Calculated properties

| Compound | Space group | Case | lab value | Theory | Remark | Result |
|---|---|---|---|---|---|---|
| TaAl5 | P6322 | - | - | WC | doubtful: it includes the strain energy of another functional's geometry | ΔE_f -0.16 eV per atom |
| ordered W₀.₅Mo₀.₅SSe | P6̄m2, #187 | - | - | GFN1-xTB (tight binding) | - | harmonic average of the effective mass of holes over crystal directions 1.049 m_0; Hill-averaged shear modulus G_H 29.86 GPa; E_Hill 75.61 GPa; c11 166.6 GPa; c12 31.82 GPa |
| ordered Ga₀.₅Al₀.₅As₀.₂₅Sb₀.₇₅ | Pm, #6 | - | - | MACE-MPA-0 (machine-learned potential) | - | K_0 53 GPa |
| VPtNi | Imm2, #44 | under biaxial strain of -2.4% in the (010) plane | - | DFT-PBE | - | maximum first-shell Ni–neighbour separation r_max 2.648 Å; strain component in the direction normal to (010) 3.156 % |
| Ba₂YInSe₅ | Cmc2₁, #36 | under biaxial strain of -1% in the (001) plane | - | DFT-r2SCAN | - | maximum first-shell Ba–neighbour separation r_max 3.956 Å; strain component in the direction normal to (001) 0.995 % |
| Li₂F | P3̄m1, #164 | same cell size and shape as Ag₂F | - | DFT-PBE | without LO-TO splitting | ω_max(Γ) 404 cm-1 |
| Ti₆TaVC₄ | Cm, #8 | pressure: 6 GPa | - | DFT-PBEsol | - | electronic density of states near the Fermi level (within about 0.4 eV) 0.624 states/eV per atom |
| RuPd2Co3Si3 | Amm2 | - | - | DFT-r2SCAN | - | electronic density of states near the Fermi level (within about 0.2 eV) 0.453 states/eV per atom; electron spin polarization in an energy window around E_F -21.02 %; max. atomic spin moment m_s 1.433 Bohr magnetons |
| MnBiSbTe₄ | - | two-dimensional crystal, biaxially strained in plane by +2.4% | - | DFT-HSE06 | - | VBM depth below vacuum 5.21 eV |
| TaMoS₄ | P6̄m2, #187 | - | - | PBE+D3(BJ) | - | electronic density of states near the Fermi level (within about 0.2 eV) 0.389 states/eV per atom |
| ScAl₃O₆ | R3, #146 | - | - | DFT-r2SCAN | - | average electron effective mass 2.65 m_0 |
| titanium monosilicide (TiSi) | Cmmm, #65 | under biaxial strain of +2% in the (100) plane | - | DFT-PBEsol | - | electronic density of states near the Fermi level (within about 0.2 eV) 0.576 states/eV per atom; avg. in-plane stress (+ = tension) 3.808 GPa |
| hexagonal close-packed columbium | - | - | Nb (Im-3m): volume = 18.07 Å³/atom (diffraction) | DFT-PBEsol | - | mean atomic volume 18.2 Å³/atom |
| purple plague (gold dialuminide) | Fm3̄m, #225 | +1.6% uniaxial strain parallel to [001] | unstrained AuAl2 (Fm-3m): volume = 18.00 Å³/atom (diffraction) | DFT-PBE | - | mean atomic volume 18.6 Å³/atom |
| La₂RuVO₆ | P4/mmm, #123 | pressure: 2.5 GPa | - | DFT-PBE | - | mean atomic volume 12.1 Å³/atom |
| dhcp aluminium | P6₃/mmc, #194 | - | Al (Fm-3m): volume = 16.60 Å³/atom (diffraction) | DFT-PBE | - | mean atomic volume 16.5 Å³/atom |